Simulation summary

* Mg4N (space group Pm-3m): WC density of states within about 0.2 eV of the Fermi energy 0.374 states/eV per atom
* TiSe (space group P6<sub>3</sub>/mmc), (0001) biaxial strain, ε = +2.4%: vdW-DF-C09 density of states within about 0.2 eV of the Fermi energy 0.797 states/eV per atom, average band velocity magnitude at E<sub>F</sub> 2.429 10⁵ m/s, energy difference ΔE with respect to the unstrained lattice 12.23 meV/atom, ⟨σ<sub>∥</sub>⟩ (tension positive) 3.514 GPa
* BaN<sub>2</sub> (space group C2/c), -3.6% [100] uniaxial strain: GGA-PBEsol density of states within about 0.2 eV of the Fermi energy 0.479 states/eV per atom, energy difference ΔE with respect to the unstrained lattice 3.501 meV/atom, uniaxial normal stress (compression negative) -1.711 GPa
* ordered Ta<sub>0.25</sub>Nb<sub>0.75</sub>P (space group Pmm2), (010) biaxial strain, ε = +2.4%: r²SCAN (remark: doubtful: the k-mesh, or the interpolation on it, may be too coarse) density of states within about 0.2 eV of the Fermi energy 0.121 states/eV per atom
* rocksalt HfN (space group Fm-3m), at p = 6 GPa: GGA-PBEsol density of states within about 0.2 eV of the Fermi energy 0.293 states/eV per atom, average band velocity magnitude at E<sub>F</sub> 11.24 10⁵ m/s, Drude ħω_p (rms average over x, y and z) 9.488 eV, (ρλ)_avg over directions 6.404 10⁻¹⁶ Ω m² [measured: HfN (Fm-3m): plasma energy = 8.01 eV (film, 295 K, Drude-Lorentz fit to published optical spectra)]
* ScB<sub>3</sub>N<sub>4</sub> (space group P-6m2), cell parameters taken from AlB<sub>3</sub>N<sub>4</sub>: PBE+D3(BJ) density of states within about 0.2 eV of the Fermi energy 0.225 states/eV per atom
* MoVTe4, sheet: LDA density of states within about 0.2 eV of the Fermi energy 0.677 states/eV per atom
* SiSeBr<sub>2</sub> (space group C2/m): rev-vdW-DF2 density of states within about 0.2 eV of the Fermi energy 0.250 states/eV per atom
* cubic SrFeO<sub>3</sub>: LDA density of states within about 0.2 eV of the Fermi energy 0.224 states/eV per atom, spin polarization near E<sub>F</sub> -31.69 %, largest single-site spin moment (m<sub>max</sub>) 2.551 Bohr magnetons [measured: ordered moment = 2.7 μB (cubic perovskite, for Fe, spiral order, near-stoichiometric oxygen)]
* ZrPt3Si3Ge (space group Pm), at 12 GPa: GGA-PBE density of states within about 0.2 eV of the Fermi energy 0.383 states/eV per atom
* ZrOs (space group Pm-3m): GGA-PBE density of states within about 0.2 eV of the Fermi energy 0.199 states/eV per atom, average band velocity magnitude at E<sub>F</sub> 9.081 10⁵ m/s, Drude ħω_p (rms average over x, y and z) 4.904 eV, (ρλ)_avg over directions 18.19 10⁻¹⁶ Ω m²
* Cu<sub>2</sub>NI (space group C2): GGA-PBEsol density of states within about 0.2 eV of the Fermi energy 0.690 states/eV per atom, average band velocity magnitude at E<sub>F</sub> 3.374 10⁵ m/s
* B20 NiSi (space group P2<sub>1</sub>3), +1% [001] uniaxial strain: GGA-PBEsol density of states within about 0.2 eV of the Fermi energy 0.332 states/eV per atom, energy difference ΔE with respect to the unstrained lattice 0.333 meV/atom, uniaxial normal stress (compression negative) 0.981 GPa
* Si4C3Ge (space group Amm2): SCAN density of states within about 0.2 eV of the Fermi energy 0.093 states/eV per atom
* Ni<sub>4</sub>Cd<sub>3</sub>Si<sub>3</sub> (space group Pm): GGA-PBEsol density of states within about 0.2 eV of the Fermi energy 0.283 states/eV per atom
* Ir<sub>2</sub>PtPdSi<sub>4</sub> (space group Pm), (001) biaxial strain, ε = -0.8%: r²SCAN density of states within about 0.2 eV of the Fermi energy 0.157 states/eV per atom, energy difference ΔE with respect to the unstrained lattice 2.125 meV/atom, ⟨σ<sub>∥</sub>⟩ (tension positive) -2.956 GPa
* Mg<sub>2</sub>Co<sub>3</sub>Ni<sub>3</sub>C<sub>2</sub> (space group Pmmm): TPSS density of states within about 0.2 eV of the Fermi energy 0.532 states/eV per atom
* Mg2SnCdO4 (space group P4/mmm): GGA-PBEsol density of states within about 0.2 eV of the Fermi energy 0.106 states/eV per atom
* Mg<sub>2</sub>ZnCu<sub>3</sub> (space group R-3m): LDA density of states within about 0.2 eV of the Fermi energy 0.371 states/eV per atom
* ordered TiSi<sub>0.75</sub>Ge<sub>0.25</sub> (space group P2/m), (001) biaxial strain, ε = -1.2%: PW91 density of states within about 0.2 eV of the Fermi energy 0.534 states/eV per atom
* ZrPtSi<sub>2</sub> (space group Pmn2<sub>1</sub>), under biaxial strain of +2.4% in the (010) plane, other dimensions fixed: vdW-DF-cx density of states within about 0.2 eV of the Fermi energy 0.319 states/eV per atom
* Ni<sub>3</sub>Al (space group Fm-3m), at p = 12 GPa: WC density of states within about 0.2 eV of the Fermi energy 0.658 states/eV per atom, average band velocity magnitude at E<sub>F</sub> 3.248 10⁵ m/s
* FeCo<sub>3</sub> (space group Cmmm): GGA-PBEsol density of states within about 0.2 eV of the Fermi energy 1.057 states/eV per atom, average band velocity magnitude at E<sub>F</sub> 2.917 10⁵ m/s, spin polarization near E<sub>F</sub> -55.71 %, largest single-site spin moment (m<sub>max</sub>) 2.437 Bohr magnetons
* NbRe3 (space group Cmmm): GGA-PBEsol density of states within about 0.2 eV of the Fermi energy 0.970 states/eV per atom, average band velocity magnitude at E<sub>F</sub> 5.282 10⁵ m/s